First-principles data

orthorhombic ScCo2In in Cmmm by r2SCAN => density of states within about 0.4 eV of the Fermi level 0.435 states/eV per atom
tetragonal Na2RuClBr5 in I4mm by PBEsol => net magnetic moment 0.2 μB per atom
ZnInAsSe in R3m, +0.5% biaxial strain in the (0001) plane by r2SCAN => volume 26 Å³ per atom
cubic Ti2MoCu in Fm-3m by PET-OMat-S (machine-learned potential) => longitudinal speed of sound in a polycrystal 5.563 km/s, transverse speed of sound in a polycrystal 2.789 km/s, elastic Debye temperature 376.9 K
Mg2Cd3Se5 in I-4m2, +0.5% biaxial strain in the (001) plane by PBEsol+D3 => volume 27 Å³ per atom
MgCdHg3S5 in R3m by PET-OMat-S (machine-learned potential) => volume 26 Å³ per atom
trigonal Cr6O in P-31m by PBEsol (remark: without LO-TO splitting) => highest zone-center phonon frequency 584 cm⁻¹
wurtzite CdS in P63mc, -1.5% uniaxial strain along [1-100] by PBEsol => lowest optical phonon at the zone centre (negative if imaginary) 41.25 cm⁻¹, mean lattice thermal conductivity at 300 K 13.20 W/(m K), lattice thermal conductivity across the c axis at 300 K 12.96 W/(m K), lattice thermal conductivity along the c axis at 300 K 13.69 W/(m K), mean lattice thermal conductivity at 300 K with a single isotope of each element 13.89 W/(m K) [experimental value: unstrained CdS (P63mc): thermal conductivity 0.2 W/(cm K) (300 K); unstrained CdS (greenockite, P63mc): thermal conductivity 14 W/(m K) (in the basal plane), thermal conductivity 16 W/(m K) (along c)]
monoclinic Na4IrO4 in C2/m by vdW-DF-C09 => net magnetic moment 0.3 μB per atom
trigonal BaCa2Bi2 in P-3m1 by PBEsol on HSE06 bands + spin-orbit coupling => electron mobility at 300 K (mean over directions) 58.39 cm²/(V s), electron mobility at 300 K (in the basal plane) 67.68 cm²/(V s), electron mobility at 300 K (along c) 39.82 cm²/(V s), hole mobility at 300 K (mean over directions) 48.77 cm²/(V s), hole mobility at 300 K (in the basal plane) 28.91 cm²/(V s), hole mobility at 300 K (along c) 88.51 cm²/(V s)
monoclinic Na2H2S in C2/c by G0W0+BSE => binding energy of the lowest direct exciton 0.701 eV, energy of the lowest bright exciton 5.341 eV, refractive index at 589 nm with excitons 1.988
Al5As2Sb3 in R3m by r2SCAN-L => calculated band gap 0.7 eV
monoclinic strontium molybdate(IV) in C2/m by HSE06 (remark: doubtful) => density of states within about 0.4 eV of the Fermi level 0.301 states/eV per atom
rhombohedral Hg4ZnSeTe4 in R3m by Stillinger-Weber (force field) => bulk modulus 46 GPa
RuO2 in P42/mnm by MACE-MPA-0 (machine-learned potential) => volume 11 Å³ per atom [experimental value: volume 10.45 Å³/atom (diffraction)]
ZrNiCu in I4mm by HSE06 => formation energy -0.3 eV per atom
tetragonal CaMgGa3 in I-4m2 by PET-OMat-S (machine-learned potential) (remark: without LO-TO splitting) => highest zone-center phonon frequency 251 cm⁻¹
SrCa3Ag6In2 in R3m by PET-MAD-S 1.6 (machine-learned potential) => shear modulus (Hill average) 19.45 GPa, Young's modulus (Hill average) 51.43 GPa, elastic constant C11 80.78 GPa, elastic constant C12 30.84 GPa, elastic constant C13 33.68 GPa, elastic constant C33 74.85 GPa
tetragonal Mg2ZnCdO4 in I-4 by HSE06 => highest zone-centre vibration of the computed cell 549.2 cm⁻¹, energy of mixing from MgCdO2 and MgZnO2 in the I-42d structure 10.98 meV/atom
Pb2CGe in R3m by HSE06 => calculated band gap 0.0 eV
tetragonal MgHgGe2As4 in I-4 by PBEsol => formation energy -0.1 eV per atom
monoclinic GaAl6Sb3As4 in C2/m by SOGGA => volume 20 Å³ per atom
monoclinic BaAg2SnS2Se2 in C2 by r2SCAN => formation energy -0.9 eV per atom
Y2HfAs3 in P-3m1 by LDA (VWN) => density of states within about 0.2 eV of the Fermi level 0.293 states/eV per atom